DFT results

MACE-MPA-0 (machine-learned potential) run on CoAgAl (space group I4mm, tetragonal) finished: cell volume per atom = 14.1 Å³/atom
PBE run on ScAl₂BSb₄ (space group P3m1, trigonal) finished: cell volume per atom = 28.5 Å³/atom
SevenNet-l3i5 (machine-learned potential) run on Pb₃Sn₅ (space group C222, orthorhombic) finished: cell volume per atom = 30.4 Å³/atom
MACE-MPA-0 (machine-learned potential) run on perovskite MgGeO3 (space group Pnma) finished: cell volume per atom = 9.5 Å³/atom; vs experiment: MgGeO3 (C2/c): volume 10.88 Å³/atom (293 K, diffraction)
LDA run on GeSb₂Te₄ (space group I4̄m2, tetragonal), pressure: 1 GPa finished: cell volume per atom = 29.6 Å³/atom
PBEsol run on ferroselite (FeSe₂) finished: cell volume per atom = 15.9 Å³/atom; vs experiment: volume 16.61 Å³/atom (diffraction)
MACE-MPA-0+D3(BJ) (machine-learned potential) run on BaBrI (space group F-43m), at 8 GPa finished: cell volume per atom = 34.8 Å³/atom
rev-vdW-DF2 run on GeTe (space group P63mc) finished: cell volume per atom = 34.2 Å³/atom; vs experiment: GeTe (Fm-3m): volume 27.16 Å³/atom (diffraction)
PET-OMat-S (machine-learned potential) run on SnGe₄S₂Se₃ (space group R3m, rhombohedral), -1% (101̄0) biaxial strain finished: cell volume per atom = 23.4 Å³/atom
PBE+D3(BJ) run on BaB₆ (space group Pm3̄m, cubic), -3.6% (110) biaxial strain finished: cell volume per atom = 10.4 Å³/atom; vs experiment: unstrained BaB6 (Pm-3m): volume 11.11 Å³/atom (diffraction)
MACE-MPA-0 (machine-learned potential) run on PbZn4S5 (space group I-4m2) finished: cell volume per atom = 22.7 Å³/atom
PET-OMAD-S (machine-learned potential) run on ordered Hf₀.₂₅Ti₀.₇₅N (space group Cmmm, orthorhombic), +1% (001) biaxial strain finished: cell volume per atom = 10.0 Å³/atom
LDA run on WTiS₂Se₂ (space group P6̄m2, hexagonal) finished: cell volume per atom = 18.7 Å³/atom
MACE-MPA-0 (machine-learned potential) run on Ti₂Ir₃Pt₃B₂ (space group P4mm, tetragonal) finished: cell volume per atom = 14.7 Å³/atom
PBE run on wurtzite GaAs (space group P63mc) finished: cell volume per atom = 24.0 Å³/atom; vs experiment: GaAs (F-43m): volume 22.59 Å³/atom (diffraction)
PBEsol run on Pb4C3Ge (space group Amm2) finished: cell volume per atom = 21.6 Å³/atom